| Formula | Space group | Case | Method | Remark | Result | observed |
|---|---|---|---|---|---|---|
| calcite-type CCoO₃ | - | - | B3LYP | doubtful | calculated widest gap near the Fermi level 4.280 eV | - |
| PtTe | R3̄m | - | PBEsol | - | volume 22.5 Å³/atom | volume = 22.65 Å³/atom (diffraction) |
| low quartz (O₂Si) | - | - | SevenNet-0+D3(BJ) (machine-learned potential) | - | volume 12.6 Å³/atom | volume = 12.58 Å³/atom (298 K, diffraction) |
| wurtzite GaP(112̄0) slab | - | 5.7 Å thick | HSE06@PBE | - | calculated smallest direct gap 2.225 eV | GaP (wurtzite, P63mc): band gap = 2.13 eV (nanostructure, 4 K) |
| Ge₂PbSi | R3m | neutral germanium vacancy (V_{Ge}) (next to 3 Pb and 1 Si), 28-atom supercell, referenced to the pure elements | PBEsol | - | defect formation energy 0.13 eV | - |
| Al₃CuNi₂ | P4mm | - | vdW-DF-cx | - | density of states within about 0.4 eV of the Fermi level 0.319 states/eV per atom | - |
| Li | Im-3m | (110) surface, 12.1 Å film | PBE | - | work function 3.25 eV | Li (bcc, Im-3m): work function = 2.9 eV (polycrystal, field emission) |
| SnSiO4 | Cmmm | (010) surface, 12.9 Å film | PBEsol | - | calculated band gap 1.49 eV | - |
| Ga₆SSe₂Te₃ | - | 2D sheet | HSE06@PBE | - | calculated band gap 1.74 eV | - |
| Cu₂Na | Fd3̄m | - | PBEsol | - | density of states within about 0.4 eV of the Fermi level 0.282 states/eV per atom | - |
| MgSiN2 | R3m | (11-20) surface, 6.2 Å film | PBEsol | - | mean distance to the nearest neighbour 1.761 Å; distance between the film's outermost nuclei 5.156 Å; shortest distance between two atoms 1.631 Å | - |
| ordered Mg₀.₅Zn₀.₅Se(101̄0) slab | R3̄m | 4.4 Å thick | r²SCAN+rVV10 | doubtful: it includes the strain energy of another functional's geometry | surface energy 0.56 J/m2 | - |
| Ge3CSi6 | Cm | - | PBEsol | - | density of states within about 0.4 eV of the Fermi level 0.055 states/eV per atom | - |
| ordered Ge₀.₅Si₀.₅O₂ | P2₁ | oxygen-site fluorine (F_{O}) (site 1 of 4), 1 out of 16 | PBE | - | net spin moment of the cell 1 μB; largest spin moment on one atom 0.333 μB | - |
| CuAl3 | P-3m1 | (10-10) surface, 7.3 Å film | PBEsol | - | mean distance to the nearest neighbour 2.540 Å; distance between the film's outermost nuclei 4.903 Å; shortest distance between two atoms 2.474 Å | - |
| AsCNb₂ MAX phase | - | neutral arsenic-on-carbon antisite (As_{C}), supercell of 32 atoms | r²SCAN | - | density of states within about 0.4 eV of the Fermi level 0.346 states/eV per atom | - |
| CdZn2S2Se | Imm2 | (100) surface, 6.0 Å film | revPBE | - | ionization energy 5.60 eV | - |
| delta-H₂Ti | - | titanium-site bismuth (Bi_{Ti}), 1 out of 8 | PBE | doubtful: the average over energy may be far from the value at the Fermi level itself, and can even change the other way | density of states within about 0.4 eV of the Fermi level 0.494 states/eV per atom | - |
| Co₅Ge₄La₄Mn₃ | R3m | - | LDA | - | net moment 0.38 μB/atom | - |
| AsPTa | C2/m | - | r²SCAN | - | energy of formation -0.64 eV/atom | - |
| TaW₆(010) slab | Fmmm | 9.0 Å thick | r²SCAN | - | density of states within about 0.2 eV of the Fermi level 0.699 states/eV per atom | - |
| NaPb | P4/mmm | (110) surface, 4.8 Å film | PBEsol | - | mean distance to the nearest neighbour 3.243 Å; distance between the film's outermost nuclei 2.853 Å; shortest distance between two atoms 3.079 Å | - |
| AlGa₂PSb₂ | P3m1 | neutral aluminum vacancy (V_{Al}), 24-atom supercell, referenced to the pure elements | TPSS | doubtful: it includes the strain energy of another functional's geometry | defect formation energy 1.76 eV | - |
| RuNiAl2 | P4/mmm | (110) surface, 6.3 Å film | SevenNet-l3i5 (machine-learned potential) | - | surface energy 1.81 J/m2 | - |